Q: What does r2SCAN give for Al17Mo4S32 [P-4m2] (remark: the magnetic order is undecided)?
A: The highest magnetic moment on any atom is 0.18 μB and the magnetisation μ0M is 0.01 T.

Task: estimate the r2SCAN+rVV10 result for CoVO3 [Pnma].
Answer: highest magnetic moment on any atom 2.39 μB, magnetisation μ0M 0.00 T and energy by which FM order is favored over the best competing order -43 meV per magnetic atom

Task: estimate the PBE result for Cs3MnCl5 [I4/mcm].
Answer: highest magnetic moment on any atom 4.13 μB, magnetisation μ0M 0.00 T and energy by which FM order is favored over the best competing order 0.0 meV per magnetic atom

Task: estimate the r2SCAN result for UCo2Ga2 [I4/mmm].
Answer: highest magnetic moment on any atom 2.50 μB, magnetisation μ0M 0.20 T and magnitude of the spin polarization at the Fermi level 31 %

Q: What does r2SCAN give for CaEuTi2O6 [Cmmm] (remark: the magnetic order is undecided)?
A: The highest magnetic moment on any atom is 6.54 μB, the magnetisation μ0M is 0.69 T, the magnitude of the spin polarization at the Fermi level is 73 % and the energy by which FM order is favored over the best competing order is -1 meV per magnetic atom.

Task: estimate the r2SCAN+U result for Cd2Ni3O5 [R-3m] (remark: the magnetic order is undecided).
Answer: highest magnetic moment on any atom 1.68 μB, magnetisation μ0M 0.22 T and energy by which FM order is favored over the best competing order -66 meV per magnetic atom

Measurements on HfMnP (Pnma) find a saturation moment per atom of 0.6667 μB (orthorhombic TiNiSi-type, 2 K, magnetometry).
Q: What does PBE give for HfMnP [Pnma]?
A: The highest magnetic moment on any atom is 1.89 μB, the magnetisation μ0M is 0.52 T, the magnitude of the spin polarization at the Fermi level is 14 % and the energy by which FM order is favored over the best competing order is 26 meV per magnetic atom.

Q: What does r2SCAN+U give for K2MgMnF6 [P4/mmm]?
A: The highest magnetic moment on any atom is 4.18 μB, the magnetisation μ0M is 0.00 T and the energy by which FM order is favored over the best competing order is -28 meV per magnetic atom.

As measured, RbMnAs (P4/nmm) has an ordered moment of 4.05 μB (for Mn, at 10.6 K, by neutron diffraction).
Task: estimate the r2SCAN+rVV10 result for RbMnAs [P4/nmm].
Answer: highest magnetic moment on any atom 4.09 μB, magnetisation μ0M 0.00 T and energy by which FM order is favored over the best competing order -354.1 meV per magnetic atom

Experiment gives BaFe2O4 (gamma, stuffed tridymite, orthorhombic Cmc2_1, Cmc21) an ordered moment of 3.74 μB (for Fe, 300 K, neutron powder diffraction).
Task: estimate the r2SCAN+U result for BaFe2O4 [C2].
Answer: highest magnetic moment on any atom 3.64 μB, magnetisation μ0M 0.00 T and energy by which FM order is favored over the best competing order -327.7 meV per magnetic atom

Q: What does PBE give for MnRuOs [Amm2]?
A: The highest magnetic moment on any atom is 1.19 μB, the magnetisation μ0M is 0.00 T, the magnitude of the spin polarization at the Fermi level is 0.0 % and the energy by which FM order is favored over the best competing order is -7 meV per magnetic atom.

Task: estimate the r2SCAN+U+rVV10 result for VTcCl6 [P2/m].
Answer: highest magnetic moment on any atom 2.25 μB, magnetisation μ0M 0.00 T, magnitude of the spin polarization at the Fermi level 0.0 % and energy by which FM order is favored over the best competing order -54 meV per magnetic atom